Compound, Space group, Case, Theory, Result, experiment
Rh3Ni2La, #191, -, r²SCAN, formation energy -0.4 eV per atom, -
IrTiZr, #107, -, r²SCAN, density 10.60 g/cm³; energy above competing phases 167 meV/atom; cohesive energy 6.50 eV/atom; states at Fermi level 0.46 per eV per atom, -
inverse trirutile Cr2WO6, P42/mnm, -, r2SCAN+U+rVV10, volume 10 Å³ per atom, volume 10.28 Å³/atom (diffraction)
Al10Pd2La, #69, -, r²SCAN, bulk modulus 100 GPa, -
scheelite-type VLuO4, #88, -, G₀W₀@r2SCAN (with r2SCAN's spin-orbit coupling added), theoretical least direct gap by G0W0 with spin-orbit coupling 4.52 eV; theoretical excess of the least direct gap over the band gap by G0W0 with spin-orbit coupling 0.00 eV, -
Ba3Ga3Ge2TaO14, #150, -, HSE06, formation energy -2.5 eV per atom, -
CdMg16Sr7P16, #8, non-spin-polarized, r2SCANh, density 2.92 g/cm³, -
2H-ZnS, -, -, r²SCAN, magnetic moment 0.0 μB per atom, -
Zr5HfN5, #12, point defect Co_i, r²SCAN, change of the cell's net moment with one Co atom added 0.00 μB, -
inverse perovskite PbBa3O, #221, (1 0 0) face, r²SCAN, surface energy 0.6 J/m², -
orthorhombic MoBi2O6, -, -, HSE06, theoretical least direct gap 3.25 eV; theoretical band gap with spin-orbit coupling 3.20 eV, "band gap 2.54 eV (orthorhombic Aurivillius, powder, UV-vis diffuse reflectance)"
VTa3Gd12O28, #12, -, HSE06, theoretical band gap with spin-orbit coupling 3.13 eV, -
Cs3As2Cl9, #164, -, r2SCAN+rVV10, shear modulus 11 GPa; Young's modulus 26 GPa, -
Pd7Se2, #14, compare: mixture, LDA against the same mixture relaxed again, energy in LDA above the mixture of its competing phases 11 meV per atom, -
Ta3GdO9, #62, (1 0 0) face, r²SCAN, surface energy 1.3 J/m², -
InAsSe, #55, -, r2SCAN+rVV10, bulk modulus 24 GPa, -
ReSc3O, #221, -, r²SCAN, volume 16 Å³ per atom, -
Ti2AlO5, #63, (0 1 1) face, r²SCAN, surface energy 1.0 J/m², -
ScAl2B6, P6/mmm, (0001) surface, r²SCAN, surface energy 1.6 J/m², -
Al4V2Hf, #139, -, "r2SCAN, from the Fermi surface", mean plasma frequency 1.95 eV, -
Li2ZnCl4, Fd-3m, -, DD-r2SCANH with spin-orbit coupling, excess of the least direct gap over the band gap by DD-r2SCANH 0.00 eV, -
CuSr3Ge2, #62, (0 0 1) face, r2SCAN+rVV10, work function 3.0 eV, -
Ga2Mg2BaN4, #8, -, r2SCAN+rVV10, formation energy -0.9 eV per atom, -
Ag2ZnGeTeS3, Cm, (111) surface, r2SCAN+rVV10, surface energy 0.5 J/m², -